First-principles data

## matlockite-type bismuth oxybromide
CHGNet 0.3.0+D3(BJ) (machine-learned potential) results
elastic constant C44: 9.34 GPa
Poisson's ratio (Hill average): 0.287

## Nb2ZrTiO8 in P-42m
SevenNet-l3i5+D3(BJ) (machine-learned potential) results
remark: doubtful: the cell is unstable against strain in DFT
elastic constant C44: 20.90 GPa
Poisson's ratio (Hill average): 0.414
longitudinal speed of sound in a polycrystal: 6.375 km/s
transverse speed of sound in a polycrystal: 2.440 km/s
elastic Debye temperature: 373.7 K

## NaCl-type yttrium monosulfide
GGA-PBE results
elastic constant C44: 23.54 GPa
Poisson's ratio (Hill average): 0.296
longitudinal speed of sound in a polycrystal: 5.696 km/s
transverse speed of sound in a polycrystal: 3.067 km/s
elastic Debye temperature: 368.8 K
experiment: C44 = 30 GPa, Poisson's ratio = 0.284 (single crystal, isotropic average of ultrasonic single-crystal elastic constants), longitudinal speed of sound = 5.79 km/s (from the elastic constants, on a single crystal), transverse speed of sound = 3181 m/s (NaCl type, polycrystal), Debye temperature = 387 K (NaCl structure, from elastic constants, from measured elastic constants)

## gallium nitride
PET-OMAD-S (machine-learned potential) results
elastic constant C44: 87.39 GPa
Poisson's ratio (Hill average): 0.263
Vickers hardness (empirical estimate): 15.47 GPa
longitudinal speed of sound in a polycrystal: 7.223 km/s
transverse speed of sound in a polycrystal: 4.095 km/s
elastic Debye temperature: 602.6 K
experiment: C44 = 105 GPa (298 K), Poisson's ratio = 0.183 (298 K), nanoindentation hardness = 15.5 GPa (wurtzite, 300 K), longitudinal speed of sound = 7.799 km/s (single crystal, average of measured single-crystal elastic constants), transverse speed of sound = 4.44 km/s (from the single-crystal elastic constants), Debye temperature = 600 K (298 K)